DFT results

PBE predicts that an ultrathin sheet of ordered PdTe₀.₅Se₁.₅ has an a-axis length of 5.821 Å, a cell length b of 6.027 Å, a mean NN distance of 2.477 Å, a thickness t measured between outermost atomic centres of 1.711 Å and an average distance d_avg from Se to the 3 nearest atoms of 2.476 Å.
Experimentally, unstrained LiOH (PbO type, P4/nmm) has a = 3.56 Å. PBE+D3(BJ) predicts that LiOH (P4/nmm) (under -1% of biaxial strain in the (001) plane) has an a-axis length of 3.471 Å and a unit-cell parameter c of 4.107 Å.
Measurements on YB2C2 (P4/mbm) find a = 5.351, c = 3.561 Å (powder X-ray diffraction). PBEsol gives YB₂C₂ (P4/mbm) an a-axis length of 5.327 Å and a unit-cell parameter c of 3.494 Å.
r2SCAN gives substitutional Sn on the Sb site in cuprostibite (Cu₂Sb) (25% Sn substitution) an a-axis length of 3.967 Å, a unit-cell parameter c of 6.115 Å, an avg. dopant–NN distance (9 neighbors) of 2.752 Å and a relative variation of the volume per atom of -0.780 %.
PBEsol gives substitutional O on the N site (site 3 of 4) in ordered Ga₀.₇₅Al₀.₂₅N (P3m1) (on 1 of 16 sublattice sites) an a-axis length of 3.174 Å, a unit-cell parameter c of 10.34 Å, an avg. dopant–NN distance (4 neighbors) of 2.007 Å and a relative variation of the volume per atom of 1.246 %.
rVV10 predicts that substitutional Cl on the Se site (next to 3 Ge) in ordered Sn₀.₅Ge₀.₅Se (Pmn2₁) (on 1 of 16 sublattice sites) has an a-axis length of 4.076 Å, a cell length b of 11.53 Å, a unit-cell parameter c of 4.562 Å, an avg. dopant–NN distance (3 neighbors) of 2.894 Å and a relative variation of the volume per atom of -0.599 %.
Measurements on Sb2Te3 (R-3m) find a = 4.25 Å (hexagonal cell) and a density of 6.52 g/cm³. PBE+D3(BJ) predicts that Sb₂Te₃ (R-3m) has an a-axis length of 4.274 Å, a unit-cell parameter c of 29.82 Å, a D_calc of 6.614 g/cm3, a mean NN distance of 3.035 Å and an average interlayer spacing of 9.939 Å.
Experimentally, SnZnO3 (R-3) has a = 5.284, c = 14.091 Å (powder, X-ray diffraction). PBE predicts that ilmenite-type SnZnO₃ (R-3) has an a-axis length of 5.375 Å, a unit-cell parameter c of 14.29 Å, a D_calc of 6.469 g/cm3, a mean NN distance of 2.055 Å and a minimum distance between any two atoms of 2.052 Å.
Measurements on ZnKF3 (Pm-3m) find a = 4.056 Å and a density of 4.024 g/cm³ (cubic perovskite, 295 K, X-ray density). PBE predicts that ZnKF₃ fluoroperovskite has an a-axis length of 4.132 Å, a D_calc of 3.800 g/cm3, a mean NN distance of 2.237 Å and an average distance d_avg from Zn to the 6 nearest atoms of 2.066 Å.
PBE predicts that O substituting for N in ScGaN2 (R-3m) (1 in 14) has an a-axis length of 3.132 Å, a unit-cell parameter c of 15.07 Å, an avg. dopant–NN distance (6 neighbors) of 2.273 Å and a relative variation of the volume per atom of 0.171 %.
As measured, InCuSe2 (I-42d) has a = 5.782 Å (chalcopyrite). PBEsol predicts that alpha-InCuSe₂ has an a-axis length of 5.776 Å and a unit-cell parameter c of 11.59 Å.
r2SCAN gives NaLiNb2O6 (R3) an a-axis length of 5.340 Å and a unit-cell parameter c of 13.87 Å.
r2SCAN predicts that substitutional S on the As site in Ga₂InPAs₂ (Imm2) (10% S substitution) has an a-axis length of 4.068 Å, a cell length b of 12.16 Å, a unit-cell parameter c of 5.768 Å, an avg. dopant–NN distance (4 neighbors) of 2.531 Å and a relative variation of the volume per atom of 0.794 %.
Experiment gives AlPt (P213) a = 4.864 Å (FeSi type (B20)). r2SCAN predicts that B20 AlPt has an a-axis length of 4.877 Å.
PBE gives the cobalt sulfide Co₉S₈ (I4/mmm) an a-axis length of 6.922 Å and a unit-cell parameter c of 9.789 Å.
PBE gives substitutional Co on the Fe site in indium iron oxide InFeO₃ (R32) (on 1 of 8 sublattice sites) an a-axis length of 5.337 Å, a unit-cell parameter c of 14.24 Å, an avg. dopant–NN distance (6 neighbors) of 2.065 Å and a relative variation of the volume per atom of -0.319 %.
PBEsol predicts that In₃P₂Sb (P3m1) has an a-axis length of 4.303 Å and a unit-cell parameter c of 10.59 Å.
PBE+D3(BJ) gives substitutional Bi on the Te site (next to 3 Mo) in MoTaS₂Te₂ (P3m1) (25% Bi substitution) an a-axis length of 3.381 Å, a unit-cell parameter c of 12.88 Å, an avg. dopant–NN distance (3 neighbors) of 2.977 Å and a relative variation of the volume per atom of 0.228 %.
PBEsol predicts that substitutional Rb on the K site (19-fold site) in Ag₈K₂Te₃Se₃ (Pmm2) (on 1 of 4 sublattice sites) has an a-axis length of 4.307 Å, a cell length b of 10.52 Å, a unit-cell parameter c of 8.705 Å, an avg. dopant–NN distance (19 neighbors) of 3.890 Å and a relative variation of the volume per atom of 0.756 %.
Experimentally, SnF4 (I4/mmm) has a = 4.048, c = 7.93 Å (SnF4 type) and a density of 4.78 g/cm³ (tetragonal). r2SCAN+D3(BJ) predicts that the tin fluoride SnF₄ (I4/mmm) has an a-axis length of 4.069 Å, a D_calc of 5.029 g/cm3, a mean NN distance of 1.946 Å and an average interlayer spacing of 3.884 Å.
In the lab, Ir (Fm-3m) shows a = 3.839 Å (fcc, synthetic) and a density of 22.65 g/cm³ (ccp, 293 K). PBEsol gives face-centered cubic Ir an a-axis length of 3.830 Å, a D_calc of 22.73 g/cm3, a mean NN distance of 2.708 Å and a minimum distance between any two atoms of 2.708 Å.
PBEsol gives Ag₆InSn intermetallic (P4/mmm) an a-axis length of 4.130 Å, a unit-cell parameter c of 8.322 Å, a D_calc of 10.30 g/cm3, a mean NN distance of 2.920 Å and an average distance d_avg from Sn to the 12 nearest atoms of 2.935 Å.
PBEsol gives Ga substituting for Ge (next to 3 C and 1 Ge) in Ge2SiC (Cm) (6.25% Ga) an a-axis length of 12.22 Å, a cell length b of 3.481 Å, a unit-cell parameter c of 6.064 Å, an avg. dopant–NN distance (4 neighbors) of 2.252 Å and a relative variation of the volume per atom of -0.593 %.
rev-vdW-DF2 predicts that substitutional Bi on the Te site (next to 3 Sb) in GeSb₂SeTe₃ (R3m) (on 1 of 12 sublattice sites) has an a-axis length of 4.206 Å, a unit-cell parameter c of 40.75 Å, an avg. dopant–NN distance (3 neighbors) of 3.018 Å and a relative variation of the volume per atom of -0.549 %.
PBEsol predicts that Nb₂WMo₂ intermetallic (C2/m) has an a-axis length of 13.14 Å, a cell length b of 4.489 Å, a unit-cell parameter c of 2.761 Å, a D_calc of 11.56 g/cm3, a mean NN distance of 2.719 Å and a β angle of the conventional unit cell of 98.07 °.
PBEsol gives Cs₂HF (R-3m) an a-axis length of 4.300 Å, a unit-cell parameter c of 21.21 Å, a D_calc of 4.194 g/cm3, a mean NN distance of 3.024 Å and a minimum distance between any two atoms of 3.000 Å.
rev-vdW-DF2 predicts that substitutional Hf on the Ti site in titanium tantalum telluride TiTaTe₄ (P-3m1) (on 1 of 4 sublattice sites) has an a-axis length of 3.731 Å, a unit-cell parameter c of 13.44 Å, an avg. dopant–NN distance (6 neighbors) of 2.835 Å and a relative variation of the volume per atom of 1.624 %.
PBE+D3(BJ) predicts that substitutional As on the Se site in ordered AlSe₀.₂₅S₀.₇₅ (P3m1) (on 1 of 4 sublattice sites) has an a-axis length of 3.563 Å, a unit-cell parameter c of 16.03 Å, an avg. dopant–NN distance (3 neighbors) of 2.484 Å and a relative variation of the volume per atom of -0.569 %.
r2SCAN predicts that the titanium tin oxide Ti₃SnO₈ (Immm) has an a-axis length of 6.032 Å, a cell length b of 6.564 Å and a unit-cell parameter c of 6.568 Å.
r2SCAN predicts that B substituting for C (next to 6 Mo) in NbMo3C2N2 (P3m1) (1 in 8) has an a-axis length of 2.908 Å, a unit-cell parameter c of 11.46 Å, an avg. dopant–NN distance (6 neighbors) of 2.220 Å and a relative variation of the volume per atom of 0.590 %.
PBEsol gives GaAl2As3 (I-4m2) an a-axis length of 4.015 Å, a unit-cell parameter c of 17.01 Å, a D_calc of 4.220 g/cm3, a mean NN distance of 2.457 Å and an average distance d_avg from Ga to the 4 nearest atoms of 2.457 Å.
PBE+D3(BJ) gives the titanium tin selenide TiSnSe₄ (P2/m) an a-axis length of 5.812 Å, a cell length b of 3.641 Å, a unit-cell parameter c of 6.595 Å, a D_calc of 5.741 g/cm3, a mean NN distance of 2.596 Å and a β angle of the conventional unit cell of 90.35 °.